Simulation summary

When NaAgB₂C₂ in P-3m1 is calculated with rev-vdW-DF2, the atomic volume is 9.8 Å3/atom.
We ran DFT (PBEsol) on hcp zirconium (-3.6% biaxial strain in the (0001) plane) and found that its atomic volume is 21.7 Å3/atom. As measured, unstrained Zr (P63/mmc) has a volume of 23.28 Å³/atom (diffraction).